* scandium diiodide in Fm-3m, no. 225: DFT (PBEsol) calculated energy band gap 0.00 eV
* magnesium sulfide in F-43m, no. 216: r2SCAN+D4 Voigt–Reuss–Hill shear modulus 21.15 GPa, modulus of elasticity (Hill average) 56.99 GPa, elastic stiffness coefficient c11 77.24 GPa, elastic stiffness coefficient c12 54.87 GPa, elastic stiffness coefficient c44 32.35 GPa
* Ag2InGaO4 in P-6m2, no. 187: DFT (PBE) conduction-band effective mass 0.28 mₑ
* InHgO in Cmme: DFT (PBEsol) E_form -0.17 eV per atom
* cadmium metavanadate in C2/m, no. 12: DFT (PBEsol) conduction-band effective mass 3.60 mₑ
* B4P2AsSb in Pmm2, no. 25, -1% uniaxial strain along [001]: r2SCAN meta-GGA lattice constant a 3.374 Å, unit-cell parameter b 6.759 Å, cell parameter along the c axis 4.746 Å, density 4.631 g/cm3, ⟨dNN⟩ 2.027 Å, min. P–1NN distance 1.990 Å
* ilmenite-type manganese titanate, -4.5% biaxial strain in the (0001) plane: DFT (PBE) calculated energy band gap 0.88 eV
* LaFe2P2 in I4/mmm, no. 139: DFT (PBE) (remark: doubtful: it includes the strain energy of another functional's geometry) E_form -0.91 eV per atom
* HfZrSe2Te2 in P-3m1, no. 164, +3% biaxial strain in the (0001) plane, other dimensions held: r2SCAN+D3(BJ) ⟨dNN⟩ 2.809 Å, min. Te–1NN distance 2.882 Å, first-shell Te bond distance (max.) 2.882 Å
* Pt6TaGeSi in P-6, no. 174: PW91 density of states within about 0.2 eV of the Fermi energy 0.389 states/eV per atom
* Ni5Ge2Si3 in C2/m, no. 12: MACE-MPA-0 (machine-learned potential) E_form -0.28 eV per atom
* HfPtS2Se2 in P2/m, no. 10: DFT-LDA (remark: doubtful) conduction-band effective mass 0.45 mₑ
* In8TeSSe6 in P3m1, no. 156: r2SCAN+rVV10 E_form -0.63 eV per atom
* RuMnO4 in Cmmm, no. 65: r2SCAN meta-GGA density of states within about 0.2 eV of the Fermi energy 0.620 states/eV per atom, electron spin polarization in an energy window around EF -14.15 %, maximum local spin moment 2.778 μB
* InAl3 in P-6m2, no. 187: r2SCAN meta-GGA min. optical phonon freq. at Γ (imag. as negative) 37.34 cm^-1
* ZnSn3O4 in P4mm, no. 99: vdW-DF-cx calculated energy band gap 1.04 eV
* gamma-HMnO2 in P21/c, +2.25% shear strain between [100] and [010]: DFT (PBEsol) conduction-band effective mass 1.51 mₑ
* As4P3Cl3 in Pc: PET-OMAD-S+D3(BJ) (machine-learned potential) V/N 21.5 Å³ per atom
* Mg4ZnO5 in R-3m, no. 166: SevenNet-l3i5 (machine-learned potential) V/N 9.8 Å³ per atom
* C11b molybdenum disilicide: PET-OMAD-S (machine-learned potential) min. optical phonon freq. at Γ (imag. as negative) 274.1 cm^-1
* SiMo4Ge7 in Pm, no. 6, -0.5% biaxial strain in the (001) plane: DFT (PBE) density of states within about 0.4 eV of the Fermi energy 0.148 states/eV per atom, strain-induced change in total energy 0.875 meV atom⁻¹, ⟨σ∥⟩ (tension positive) -1.738 GPa
* wurtzite zinc telluride in P63mc, no. 186, +1% biaxial strain in the (0001) plane: r2SCAN meta-GGA calculated energy band gap 1.64 eV [expt.: ZnTe (P63mc): band gap 2.3 eV (nanostructure, micro-photoluminescence of single nanowires at room temperature)]
* Ag2SeBr6 in Fm-3m, no. 225: SevenNet-0 (machine-learned potential) V/N 29.2 Å³ per atom
* PtNiAl3 in P3m1, no. 156, at 4 GPa: TPSS density of states within about 0.2 eV of the Fermi energy 0.211 states/eV per atom
* YGaAl2N4 in P-42m, no. 111, +0.5% uniaxial strain along [001]: HSE06@PBE calculated energy band gap 3.05 eV
* YTlBr4 in Cmmm, no. 65, +1.5% uniaxial strain along [001]: DFT (PBEsol) strain-induced change in total energy 0.642 meV atom⁻¹, uniaxial stress (+ tensile, − compressive) 0.385 GPa
* Cd2STe in Cm, +1% biaxial strain in the (010) plane: DFT (PBEsol) calculated energy band gap 0.00 eV
* tungsten ditelluride, two-dimensional (2D) nanosheet: DFT (PBE) calculated energy band gap 1.06 eV
* NiS3 in Pmmm, no. 47: DFT (PBE) (remark: doubtful) mean Fermi velocity ⟨vF⟩ 6.333 10⁵ m/s
* NbWSe3Te in P3m1, no. 156, +2.25% biaxial strain in the (0001) plane, other dimensions held: PBE+D3(BJ) ⟨dNN⟩ 2.610 Å, min. Nb–1NN distance 2.578 Å, first-shell Nb bond distance (max.) 2.784 Å
* CdZn3 in Pmm2: MACE-MPA-0 (machine-learned potential) V/N 17.0 Å³ per atom
* Zr2SSe3, two-dimensional (2D) nanosheet: DFT (PBEsol) ionisation energy 5.78 eV